Within hybrid DFT (HSE06), the AgTlO2 (11-20) surface in R-3m (thickness t = 5.1 Å) (remark: doubtful: this k-mesh is coarse for a metal) is found to have an electron affinity of 4.57 eV.

A neutral vacant silver site in AgCu2Al4 in R-3m (28-atom supercell, elemental reference states) was studied in SevenNet-0 (machine-learned potential), where its formation energy equals 0.88 eV.

Carbon substituting for selenium in rocksalt magnesium selenide in Fm-3m (on 1 of 27 sublattice sites) was studied in DFT (PBEsol), where its net spin moment of the cell equals 2 μB and its largest spin moment on one atom equals 0.961 μB.

Within hybrid DFT (HSE06), In substituting for Sc (site 1 of 2) in Sc6SnSe5 in C2/m (1 in 24) is found to have a density of states within about 0.4 eV of the Fermi level of 0.398 states/eV per atom.

Within HISS, α-PbO2-type GeO2 in Pbcn is found to have a bulk modulus of 297 GPa. As measured, GeO2 (Pbcn) has a bulk modulus of 256 GPa (powder, diamond-anvil X-ray diffraction).

Within DFT (r2SCAN), TiNb5Co4Ni2 in Imm2 is found to have a volume of 13.8 Å³ per atom.

Within DFT (r2SCAN), aluminum substituting for silicon (next to 3 Co and 6 Zr) in ZrCoSi in P2_1/m (on 1 of 12 sublattice sites) is found to have a lattice constant a of 6.350 Å, a lattice constant b of 3.852 Å, a lattice constant c of 10.86 Å, a mean distance from the doped site to its 9 nearest neighbours of 2.658 Å and a change in volume per atom of 0.694 %.

Within hybrid DFT (HSE06), a neutral vacant germanium site (site 2 of 5) in Ge11Si in P31m (72-atom supercell, Ge-rich conditions) (remark: doubtful: it includes the strain energy of another functional's geometry) is found to have a formation energy of 2.94 eV.

Y3AlO in Pm-3m was studied in DFT (LDA), where its density of states within about 0.4 eV of the Fermi level equals 0.569 states/eV per atom.

Within hybrid DFT (HSE06), the Fe2PtNi (10-10) surface in R-3m (thickness t = 5.3 Å) is found to have a computed band gap of 0.00 eV.

Within DFT (PBEsol), ScZnIn2 in Cmcm (remark: without LO-TO splitting) is found to have a highest zone-center phonon of 232 cm⁻¹.

Within DFT (PBEsol), a neutral vacant chromium site (site 1 of 3) in Cr3HfTi2N6 in P3m1 (48-atom host supercell) is found to have a density of states within about 0.4 eV of the Fermi level of 0.446 states/eV per atom, a spin polarisation near the Fermi level of 18.19 %, a net spin moment of the cell of 23.29 μB and a largest spin moment on one atom of 2.220 μB.